According to HSE12, MgSb2O6 [P-31m] has a calculated band-gap energy of 4.8 eV. Experiment gives MgSb2O6 (P42/mnm) an optical gap of 4.3 eV (powder, optical).

At the r2SCAN level, Y4AsSb2Se [P2/m] shows a calculated band-gap energy of 0.0 eV.

According to DSH, C<sub>2</sub>Br<sub>6</sub>Zn [P2<sub>1</sub>/c] (external pressure of 2 GPa) has a calculated band-gap energy of 4.5 eV.

According to r2SCAN+rVV10, Ta2Sn2S7Se [P3m1] (at 1 GPa) has a calculated band-gap energy of 0.0 eV.

According to HSE06, In<sub>3</sub>AlP<sub>2</sub>Sb<sub>2</sub> [P3m1] has a calculated band-gap energy of 0.0 eV.

At the HSE06+D3 level, C<sub>52</sub>H<sub>32</sub>N<sub>6</sub> [P-1] (external pressure of 1 GPa) shows a calculated band-gap energy of 2.3 eV.

At the v2-sregTM level, FeNi<sub>6</sub>Ge [P4/mmm] shows a calculated band-gap energy of 0.0 eV.

According to PBEsol, K<sub>2</sub>SrTa<sub>2</sub>O<sub>7</sub> [I4/mmm] has a calculated band-gap energy of 2.0 eV. Experimentally, it has an optical gap of 3.8 eV (roughly, at an unstated temperature, by diffuse reflectance, on a powder).

According to PBEsol, rutile-type RuO<sub>2</sub> (+0.5% (110) biaxial strain) has a calculated band-gap energy of 0.0 eV. When unstrained RuO2 (P42/mnm) is measured, the band gap is 0 eV (a metal, no gap).

According to HSE06, scheelite-type BaWO<sub>4</sub> (starting from the I41/a structure) has a calculated band-gap energy of 6.2 eV.

At the r2SCAN level, Zr3PtNiCuAl3 [P-6] shows a calculated band-gap energy of 0.0 eV.

At the HSE06 level, SnSTe [F-43m] (on the lattice of ReSTe) shows a calculated band-gap energy of 0.0 eV.

According to HSE12, KMnF<sub>3</sub> [I4/mcm] (remark: not the ground state) has a calculated band-gap energy of 4.6 eV.

According to B1WC, ScGe<sub>2</sub>BiTe<sub>5</sub> [P3m1] (-2% (0001) biaxial strain) has a calculated band-gap energy of 1.1 eV.

At the rev-vdW-DF2 level, WSSe [P-6m2] ((0001)-plane biaxial strain: +1%, cell clamped out of plane) shows a calculated band-gap energy of 0.7 eV. In the lab, WSSe (P3m1) shows an optical gap of 1.89 eV (film, 1 layer, 4 K, reflectance contrast and photoluminescence).

According to OFR2, Fe [R-3m] has a calculated band-gap energy of 0.0 eV. Measurements on Fe (Im-3m) find a band gap of 0 eV (a metal, no gap).

At the PBEsol level, Rh2ZnPdBi8 [Fmmm] shows a calculated band-gap energy of 0.0 eV.

At the HSE06+D3(BJ) level, C<sub>8</sub>H<sub>4</sub>Cl<sub>2</sub>N<sub>2</sub> [C2/c] shows a calculated band-gap energy of 3.5 eV.

At the HSE06+D3(BJ) level, C<sub>5</sub>H<sub>4</sub>N<sub>2</sub>O<sub>2</sub> [P2<sub>1</sub>/m] (external pressure of 3 GPa) shows a calculated band-gap energy of 4.2 eV.

At the PBEsol level, La<sub>2</sub>ScAlO<sub>6</sub> [R-3] shows a calculated band-gap energy of 4.4 eV.

According to HSE06, La<sub>2</sub>Ir<sub>3</sub>CuGa<sub>4</sub> [P-4m2] (-2% (110) biaxial strain) has a calculated band-gap energy of 0.0 eV.

According to optPBE-vdW, ScTiCu4In2 [P4/mmm] (P4/mmm order with 67% unlike pairs) has a calculated band-gap energy of 0.0 eV.

According to OFR2, Mo<sub>2</sub>ReSSe<sub>5</sub> [Cm] (external pressure of 8 GPa) has a calculated band-gap energy of 0.0 eV.

At the MGGAC level, pyrite-type GeN<sub>2</sub> [Pa-3] (+1% (001) biaxial strain) shows a calculated band-gap energy of 3.3 eV.